SrIn2S4 in I422
functional: r²SCAN
static permittivity: 11.7

L12 Fe3Ga in Pm-3m
functional: PBEsol+SOC
density of states within about 0.4 eV of the Fermi level: 0.696 states/eV per atom
largest spin moment on one atom: 2.345 μB
largest orbital moment on one atom, in size: 0.063 μB
observed: Fe3Ga (Fm-3m): ordered moment 2.18 μB (for Fe, 298 K, site D)

Hf3Pd in P4/mmm, no. 123
functional: HSE12
density of states within about 0.4 eV of the Fermi level: 0.795 states/eV per atom

IGZO in R3m, no. 160, ε_[1-100] = +1.5%, uniaxial
functional: PBEsol
remark: doubtful
mean electronic relative permittivity: 4.646
long-wavelength refractive index (mean over directions): 2.156
observed: unstrained InGaZnO4 (phase not stated): electronic permittivity 3.6

TiAl5 in Cm, no. 8
functional: LDA (VWN)
calculated band gap: 0.00 eV

Sc2InYN4 in P2/m, no. 10
functional: PET-OMAD-S (machine-learned potential)
bulk modulus: 182 GPa

silver aluminum oxide in P63/mmc, no. 194
functional: PBEsol+D3(BJ)
lowest optical phonon at the zone centre (negative if imaginary): 47.03 cm⁻¹
mean electronic relative permittivity: 6.057
long-wavelength refractive index (mean over directions): 2.461
birefringence (extraordinary less ordinary index): -0.198

Zr2GaP in R-3m, no. 166
functional: r²SCAN
remark: without LO-TO splitting
top optical phonon: 361 cm-1

FeCd3Se4 in P-42m, no. 111
functional: r²SCAN
bulk modulus: 54 GPa

InAlO3 in R3m, no. 160
functional: r²SCAN
remark: without LO-TO splitting
top optical phonon: 671 cm-1

CsCl-type CoFe
functional: r²SCAN+SOC
net moment: 2.40 μB/atom
observed: saturation moment per atom 2.35 μB (CsCl type (B2), atomically ordered)

CaMg5P4 in P-3m1, no. 164
functional: PET-OMAD-S (machine-learned potential)
energy of formation: -0.81 eV/atom

Hf2SiO in P63/mmc, no. 194, biaxially strained by +0.5% in the (0001) plane
functional: PBEsol
remark: without LO-TO splitting
top optical phonon: 458 cm-1

Cu2ZnGeS3Te in Cm, no. 8
functional: HSE06
energy of formation: -0.48 eV/atom

Sr4Ir4AlCdSi2 in I4mm
functional: PBEsol
calculated band gap: 0.00 eV

Ba2PdPtH8 in C2/m
functional: optB88-vdW
volume: 14.5 Å³/atom

nickel carbide in R-3c, no. 167, ε_[11-20] = +1%, uniaxial
functional: PBEsol
remark: without LO-TO splitting
top optical phonon: 705 cm-1

KN3 in R-3m
functional: PET-MAD-S 1.6 (machine-learned potential)
volume: 20.6 Å³/atom
observed: KN3 (I4/mcm): volume 16.62 Å³/atom (diffraction)

Heusler HfPd2Sn in Fm-3m, no. 225, biaxially strained by +1.6% in the (001) plane
functional: r²SCAN+D3(BJ)+SOC
volume: 17.3 Å³/atom

Y2Ir2In in Immm, no. 71, biaxially strained by +1.5% in the (100) plane
functional: PET-OMAD-S (machine-learned potential)
remark: without LO-TO splitting
top optical phonon: 190 cm-1

Fr2AgScBr2Cl4 in I4/mmm
functional: PBEsol
static permittivity: 11.0

lead metavanadate in P-31m, no. 162
functional: r²SCAN
remark: without LO-TO splitting
top optical phonon: 743 cm-1

Ni5SbTe2 in I4/mmm, at 8 GPa
functional: rVV10
volume: 16.0 Å³/atom

ordered GaSb0.5As0.5 in Cm, no. 8
functional: r²SCAN
highest zone-centre vibration of the computed cell: 258.8 cm⁻¹
energy of mixing from GaSb and GaAs in the R-3m structure: 9.594 meV/atom

Zr6Cr3Ir2Pt in Cmmm, no. 65
functional: r²SCAN
density: 10.02 g/cm³
mean distance to the nearest neighbour: 2.829 Å
lattice constant a: 4.658 Å
lattice constant b: 13.97 Å
lattice constant c: 6.531 Å
mean distance from Pt to its 14 nearest neighbours: 3.043 Å

ScSbSeTe2 in C2/m
functional: PET-MAD-S 1.6+D3(BJ) (machine-learned potential)
remark: without LO-TO splitting
top optical phonon: 249 cm-1

Cs2HgClBr3 in Immm, no. 71, biaxially strained by +1% in the (100) plane
functional: r²SCAN
longest distance from Cl to its first shell of neighbours: 2.741 Å
strain normal to the (100) plane: -0.735 %

RbAcTe2 in P63/mmc, no. 194, with the lattice vectors of CsAcTe2
functional: PBEsol
remark: without LO-TO splitting
top optical phonon: 131 cm-1

HfTiMnNi in P4mm, no. 99
functional: MACE-MPA-0 (machine-learned potential)
remark: without LO-TO splitting
top optical phonon: 263 cm-1

K2NaBr3 in Immm, no. 71
functional: HSE06+BSE
binding energy of the lowest direct exciton: 0.815 eV
energy of the lowest bright exciton: 4.521 eV
refractive index at 589 nm with excitons: 1.825

Ru2NiAl3 in P-3m1, +3% biaxial strain in the (0001) plane
functional: vdW-DF3-opt2
density of states within about 0.2 eV of the Fermi level: 0.249 states/eV per atom
energy relative to the unstrained cell: 27.63 meV/atom
mean in-plane stress, positive in tension: 10.94 GPa

ordered TaTiGe0.5Si0.5 in P4mm, no. 99
functional: HSE06
remark: without LO-TO splitting
top optical phonon: 422 cm-1